DFT results

Formula & Symmetry & System & Method & Remark & Largest spin moment on one atom [μB] & measured \\
\hline
BaO$_{18}$Sr$_2$V$_6$ & C222 & - & r2SCAN & - & 0.000 & - \\
manganese dioxide (MnO$_2$) & Pa-3 & FM spin arrangement & rSCAN & - & 2.925 & MnO2 (P42/mnm): ordered moment = 2.34 μB (for Mn) \\
Bi$_2$Mn$_3$O$_8$ & Cmce & - & PBE+U & - & 3.850 & - \\
FeSi & P6/mmm & - & HSE06 & - & 2.436 & - \\
BaCrO$_4$V & Pmmn & - & PBE+U & - & 2.920 & - \\
F$_9$MnRbZn$_3$ & P-6c2 & - & r2SCAN & - & 4.630 & - \\
BaLaO$_6$RuSr & R3 & - & HSE06@PBE & - & 2.007 & - \\
Mn$_2$PdPt & Pmmm & - & PBE & - & 3.753 & Mn2PdPt (alloy, P4/mmm): ordered moment = 4.09 μB (for Mn, 296 K, neutron powder diffraction) \\
Ca$_2$O$_6$TiV & P4/mmm & pressurized to 1.5 GPa & HSE06 & doubtful & 0.778 & - \\
bismuth nickelate (BiNiO$_3$) & R3c & FM spin arrangement & RPBE & doubtful & 0.698 & BiNiO3 (P-1): ordered moment = 1.76 μB (for Ni, 5 K, neutron powder diffraction) \\
ordered EuGa$_{0.5}$Al$_{1.5}$ & R-3m & - & PBEsol & - & 6.527 & - \\
Na$_{3}$Ag$_{2}$CoO$_{4}$ & #31 & - & PBE+U & - & 2.960 & - \\
FeGeSiO6 & P2 & - & LAK & - & 3.309 & - \\
perovskite yttrium chromite & - & - & BLYP & not the ground state & 2.616 & ordered moment = 3 μB (orthorhombic perovskite, for Cr, neutron diffraction) \\
CrGe$_2$O$_7$Rb$_3$ & P6$_3$/mmc & - & PBE+U & - & 2.910 & - \\
Ca3NiTiO6 & R-3c & - & r2SCAN & - & 1.620 & - \\